{"compound": "hexagonal TaSi", "space_group": "P6_3/mmc, hexagonal", "system": "(0001) surface plane, film thickness 14.8 Å", "method": "DFT-r2SCAN", "remark": "doubtful", "DOS near EF (about ±0.2 eV) [states/eV per atom]": 0.549}
{"compound": "beta-GaSe", "space_group": "P63/mmc", "system": "sheet, 3 layers", "experiment": "GaSe (P-6m2): ionisation energy 5.4 eV (ultraviolet photoemission in ultrahigh vacuum)", "method": "PBE+D4", "valence band maximum below the vacuum level [eV]": 5.4}
{"compound": "tetragonal SrSnO3", "experiment": "SrSnO3 (Pnma): volume 13.07 Å³/atom (diffraction)", "method": "rigid-ion Morse (force field)", "V/N [A^3/atom]": 13}
{"compound": "hexagonal Ni3InBi", "space_group": "P-6m2, hexagonal", "system": "substitutional Cd impurity at the In site, 1 out of 6", "method": "TPSS", "DOS near EF (about ±0.4 eV) [states/eV per atom]": 0.695}
{"compound": "W4Se7S", "space_group": "R3m", "method": "r²SCAN+D3(BJ)", "mh* (harmonic average over directions) [m0]": 0.800}
{"compound": "GaInO3", "space_group": "R-3", "method": "MACE-MPA-0+D3(BJ) (machine-learned potential)", "polycrystalline shear modulus in the Voigt-Reuss-Hill approximation [GPa]": 74.59, "VRH Young's modulus [GPa]": 196.7, "C11 [GPa]": 302.2, "C12 [GPa]": 146.8, "C13 [GPa]": 113.5, "C33 [GPa]": 277.2}
{"compound": "ZrTiS3Se", "space_group": "P3m1", "system": "Hf substituting for Zr, 1 in 4", "method": "DFT (LDA)", "remark": "doubtful: it includes the strain energy of another functional's geometry", "energy of substitution [eV]": 0.0}
{"compound": "Ga3Al2P5", "space_group": "R3m", "system": "(11-20) surface, 3.9 Å film", "method": "revPBE", "calculated minimum direct band gap [eV]": 2.230}
{"compound": "fergusonite YNbO4", "space_group": "C2/c, monoclinic", "system": "(010) surface plane, film thickness 10.9 Å", "method": "HSE06@PBE", "electron affinity (EA) [eV]": 2.9}
{"compound": "monoclinic Cd2In3GaS8", "space_group": "C2, monoclinic", "method": "DFT-PBEsol", "heat of formation [eV/atom]": -0.6}
{"compound": "tetragonal TiNb2CN2", "space_group": "I4mm, tetragonal", "system": "(110) surface plane, film thickness 6.6 Å", "method": "rev-vdW-DF2", "work function Φ [eV]": 3.5}
{"compound": "wurtzite AlAs", "space_group": "P63mc", "system": "(11-20) surface, 12.0 Å film", "experiment": "bulk AlAs (zincblende, F-43m): band gap 2.13 eV (300 K)", "method": "DFT-PBE", "calculated band-gap energy [eV]": 1.5}
{"compound": "tetragonal LaAlO3", "space_group": "I4/mcm, tetragonal", "experiment": "LaAlO3 (Pm-3m): volume 11.08 Å³/atom (diffraction)", "method": "SevenNet-l3i5 (machine-learned potential)", "V/N [A^3/atom]": 11}
{"compound": "InGaAsSb", "space_group": "R3m", "system": "Sn substituting for As, 14.3% Sn", "method": "DFT-HSE06", "calculated HOMO-LUMO energy gap ΔEHL [eV]": 0.000, "net spin magnetisation per cell [μ_B]": 3, "largest local spin magnetic moment μ_spin [μ_B]": 0.189}
{"compound": "zinc-blende InP", "space_group": "F-43m, cubic", "system": "(110) surface plane, film thickness 4.2 Å", "experiment": "electron affinity 4.4 eV ((110) face, derived from the photoelectric threshold)", "method": "HSE06@PBE", "electron affinity (EA) [eV]": 3.4}
{"compound": "monoclinic GeC5Si2", "space_group": "Cm, monoclinic", "method": "DFT (LDA)", "calculated band-gap energy [eV]": 1.2}
{"compound": "Nb8FeCoSi2", "space_group": "P422", "method": "DFT-r2SCAN", "V/N [A^3/atom]": 16}
{"compound": "ZrO2", "space_group": "Pca21", "system": "(100) surface, 5.3 Å film", "method": "DFT-PBE", "remark": "doubtful: a label or description may not fit the structure that was computed", "valence band maximum below the vacuum level [eV]": 7.1}
{"compound": "Zr2TiN3", "space_group": "I4/mmm", "system": "Hf substituting for Zr, 1 in 10", "method": "LAK", "DOS near EF (about ±0.4 eV) [states/eV per atom]": 0.380}
{"compound": "monoclinic Ge4SSeTe2", "space_group": "Pm, monoclinic", "system": "two-dimensional crystal, 1 ML", "method": "HSE06@PBE", "electron affinity (EA) [eV]": 3.5}
{"compound": "B1 SrO", "method": "PW91", "mh* (harmonic average over directions) [m0]": 0.900}
{"compound": "hexagonal Pt2Si3", "space_group": "P6_3/mmc, hexagonal", "system": "(0001) surface plane, film thickness 12.1 Å", "method": "DFT-PBE", "work function Φ [eV]": 4.3}
{"compound": "Li2AgSn2", "space_group": "I41/amd", "system": "(001) surface, 5.0 Å film", "method": "DFT-PBE", "remark": "doubtful: it includes the strain energy of another functional's geometry", "surface energy per unit area [J/m2]": 0.9}
{"compound": "Pd2Au", "space_group": "Immm", "system": "neutral Au vacancy, 27-atom cell, Au-rich", "method": "DFT-r2SCAN", "remark": "doubtful: it includes the strain energy of another functional's geometry", "defect formation enthalpy ΔHf [eV]": 1.3}
{"compound": "rutile-type MoO2", "system": "(001) surface plane, film thickness 6.7 Å", "method": "LDA (VWN)", "remark": "doubtful: it includes the strain energy of another functional's geometry", "surface energy per unit area [J/m2]": 1.9}
{"compound": "Pb2SnS2Se", "space_group": "P3m1", "system": "(11-20) surface, 4.3 Å film", "method": "MACE-MPA-0 (machine-learned potential)", "surface energy per unit area [J/m2]": 0.1}
{"compound": "monoclinic Bi2Sb2Se3Te3", "space_group": "C2/m, monoclinic", "system": "two-dimensional crystal, 2-layer", "method": "PBE+D3(BJ)", "valence band maximum below the vacuum level [eV]": 5.0}
{"compound": "monoclinic Ta4AsP3", "space_group": "C2, monoclinic", "method": "DFT-HSE06", "calculated band-gap energy [eV]": 0.0}
{"compound": "monoclinic Hf3CN2", "space_group": "P2/m, monoclinic", "system": "substitutional H impurity at the N site (site 1 of 3), 1 out of 8", "method": "MACE-MPA-0 (machine-learned potential)", "energy of substitution [eV]": 3.0}
{"compound": "monoclinic In5AlP6", "space_group": "Pm, monoclinic", "method": "optB88-vdW", "CBM effective mass [m0]": 0.07}
{"compound": "orthorhombic NbVP2", "space_group": "Imm2, orthorhombic", "system": "(010) surface plane, film thickness 4.9 Å", "method": "DFT-PBE", "surface energy per unit area [J/m2]": 2.6}
{"compound": "trigonal Hg6SSe2Te3", "space_group": "P3m1, trigonal", "system": "neutral Hg-site vacancy (site 6 of 6), supercell size: 36 atoms, reference: pure elements", "method": "DFT-r2SCAN", "defect formation enthalpy ΔHf [eV]": 1.7}